[PET-OMat-S (machine-learned potential)] ScGaS2Se [P2/m] (remark: without LO-TO splitting): highest phonon wavenumber at q = 0 (without LO–TO splitting) = 355 1/cm
[PBEsol] yttrium orthoaluminate (YAlO3) [I4/mcm, no. 140]: static dielectric constant κ = 29.0; vs observed: YAlO3 (Pnma): static permittivity 16 (300 K, at 10 GHz)
[PET-OMat-S (machine-learned potential)] Al3HfCo4 [Im-3m, no. 229]: Hill-averaged shear modulus GH = 65.87 GPa, modulus of elasticity (Hill average) = 174.5 GPa, single-crystal elastic constant C11 = 210.2 GPa, single-crystal elastic constant C12 = 143.9 GPa, single-crystal elastic constant C44 = 104.0 GPa
[PET-OMat-S (machine-learned potential)] MgKSb [P4/nmm, no. 129]: volume = 32.6 Å3/atom; vs observed: volume 31.65 Å³/atom (diffraction)
[rSCAN] WTaS3Se [P3m1, no. 156], biaxially strained by +2% in the (0001) plane: calculated energy band gap = 0.00 eV
[HSE06] GaIn2P3 [I-4m2, no. 119]: calculated energy band gap = 1.48 eV
[PBE] silica (SiO2) [Pna21, no. 33], -3% [001] uniaxial strain: electron effective mass m* = 0.54 m₀; vs observed: SiO2 (amorphous): electron mass 0.5 m_e (film, tunnelling effective mass, thermally grown thin oxide, Fowler-Nordheim tunnelling)
[TPSS] NbTaSc2O8 [P2, no. 3], -2.4% [100] uniaxial strain: calculated Eg (direct) = 3.765 eV
[PBE] RuBiO3 [R3c, no. 161], biaxially strained by +3% in the (0001) plane: calculated energy band gap = 0.00 eV
[GW (G₀W₀@PBE)] ordered W0.5Mo0.5Te2 [P-6m2, no. 187], biaxially strained by +1.5% in the (0001) plane: calculated energy band gap = 1.01 eV
[r2SCAN] tungsten phosphide (WP) [P-6m2, no. 187] (remark: without LO-TO splitting): highest phonon wavenumber at q = 0 (without LO–TO splitting) = 404 1/cm
[HSE06@PBE] MgCd4ZnS6 [P3m1], +2.4% biaxial strain in the (10-10) plane, other dimensions held: calculated energy band gap = 2.12 eV
[LDA] Al2VGe [P4/mmm, no. 123]: calculated energy band gap = 0.00 eV
[r2SCAN] TlMg2Li [Fm-3m, no. 225]: volume = 20.4 Å3/atom; vs observed: volume 19.97 Å³/atom (diffraction)
[PBEsol] arsenic triselenide (As2Se3), freestanding sheet, with the lattice vectors of As2S3: calculated energy band gap = 1.12 eV
[r2SCAN+rVV10] CdI2-type iron(II) bromide: magnetization M = 1.33 μB/atom; vs observed: saturation moment per atom 1.416 μB (in a saturating field, 4.2 K, magnetization above the metamagnetic transition at 3.15 T)